Calculated properties

Ga4AlPN6 [R3]
functional: PBEsol
remark: without LO-TO splitting
highest zone-center phonon frequency: 1006 cm⁻¹

LaScGeN2O2 [P3m1]
functional: r2SCAN
remark: doubtful: the cell is unstable against strain in DFT
elastic constant C11: 134.0 GPa
elastic constant C12: 87.16 GPa
elastic constant C13: 83.37 GPa
elastic constant C33: 246.4 GPa
elastic constant C44: -6.94 GPa

MgGa2SiO6 [P-6m2]
functional: LDA
calculated smallest direct gap: 1.088 eV

Hf2Pb [I4/mcm]
functional: OFR2
calculated band gap: 0.00 eV

BaSrGa6AlIn [Imm2], +2% biaxial strain in the (010) plane
functional: PBEsol
mean in-plane stress, positive in tension: 1.745 GPa

MgHf4N5 [Immm], on the lattice of MgTi4N5
functional: PBEsol
elastic Debye temperature: 686.5 K

MgCd6S7 [R3m], +1.5% biaxial strain in the (0001) plane
functional: PET-OMat-S (machine-learned potential)
volume: 26.2 Å³ per atom

CaPtSi3 [Cmmm]
functional: optB86b-vdW
density of states within about 0.2 eV of the Fermi level: 0.334 states/eV per atom

ZrPdAg [I4mm]
functional: PBEsol
formation energy: -0.49 eV per atom

SrLiP [P63/mmc], on the lattice of SrLiAs
functional: optPBE-vdW
elastic constant C33: 59.56 GPa
elastic constant C44: 30.69 GPa
Poisson's ratio (Hill average): 0.148
longitudinal speed of sound in a polycrystal: 5.059 km/s
transverse speed of sound in a polycrystal: 3.253 km/s
elastic Debye temperature: 368.1 K

Hf8Ru3Zn [P4/mmm]
functional: MACE-MPA-0 (machine-learned potential)
bulk modulus: 150 GPa

Ru4IrCoSi2 [P-4m2]
functional: HSE06
net magnetic moment: 0.59 μB per atom

K5CuAs2 [R-3m]
functional: r2SCAN
volume: 30.8 Å³ per atom
lab value: K5CuAs2 (P63/mmc): volume 29.38 Å³/atom (diffraction)

YSc6InN8 [C2/m], +3% biaxial strain in the (001) plane
functional: r2SCAN
hole mass (harmonic mean over directions): 0.423 m_e
energy relative to the unstrained cell: 25.45 meV/atom
mean in-plane stress, positive in tension: 10.91 GPa

Mn3WO6 [R-3], -1.5% uniaxial strain along [11-20]
functional: TASK
remark: not the ground state
largest spin moment on one atom: 4.595 μB
lab value: unstrained Mn3WO6 (Ni3TeO6-type, R3): ordered moment 4.2 μB (for Mn, 5 K, neutron powder diffraction)

CaZn2Si2 [I4/mmm], on the lattice of CaAu2Si2
functional: WC
calculated band gap: 0.00 eV

PtNi3Ge2 [P4mm]
functional: r2SCAN
reflectance at 589 nm: 53.06 %
refractive index at 589 nm: 3.180
extinction coefficient at 589 nm: 3.102
refractive index at 193 nm: 1.603
extinction coefficient at 193 nm: 1.958

Cu3Ag2Sn [Amm2]
functional: r2SCAN
density of states within about 0.2 eV of the Fermi level: 0.288 states/eV per atom

MnGa2Se4 [I-4]
functional: r2SCAN
net magnetic moment: 0.71 μB per atom

TiHf2VO8 [C222], -2% biaxial strain in the (100) plane
functional: r2SCAN
net magnetic moment: 0.08 μB per atom

Ni2CuSn4 [R-3m]
functional: r2SCAN
volume: 18.6 Å³ per atom

Pb3Ag2Zn2P4 [P-3m1]
functional: PET-OMat-S (machine-learned potential)
elastic constant C44: 21.88 GPa
Poisson's ratio (Hill average): 0.345
longitudinal speed of sound in a polycrystal: 3.410 km/s
transverse speed of sound in a polycrystal: 1.661 km/s
elastic Debye temperature: 197.3 K

Nb3TeCl7 [P3m1]
functional: TASK
hole mass (harmonic mean over directions): 3.961 m_e

Ag2GeSiTe4 [Ama2]
functional: r2SCAN
volume: 32.2 Å³ per atom

W3Mo3Ni2 [P4mm]
functional: r2SCAN
volume: 14.4 Å³ per atom

corundum-type indium sulfide, +1.5% uniaxial strain along [0001]
functional: HSE06
volume: 22.3 Å³ per atom
lab value: unstrained In2S3 (R-3c): volume 21.83 Å³/atom (diffraction)

NbMoCo10 [R-3]
functional: BEEF-vdW
net magnetic moment: 0.95 μB per atom

SrAuGe2 [Cmcm]
functional: BLYP
density of states within about 0.2 eV of the Fermi level: 0.390 states/eV per atom

Pt3Cu4Sn [C2/m]
functional: PBEsol
density of states within about 0.2 eV of the Fermi level: 0.331 states/eV per atom

Sc4As2Se3 [C2/m]
functional: SevenNet-0 (machine-learned potential)
lowest optical phonon at the zone centre (negative if imaginary): 76.41 cm⁻¹

HgZnSe2 [Cm], -0.75% uniaxial strain along [11-20]
functional: PBEsol
remark: doubtful: it relaxed to a cell whose proportions differ from the given one's by over 8%
energy relative to the unstrained cell: 0.228 meV/atom
uniaxial stress, positive in tension: -0.367 GPa

Pt3Ni4Si [P4/mmm], at 9 GPa
functional: r2SCAN
density of states within about 0.2 eV of the Fermi level: 0.724 states/eV per atom
spin polarisation near the Fermi level: -40.73 %
largest spin moment on one atom: 0.862 μB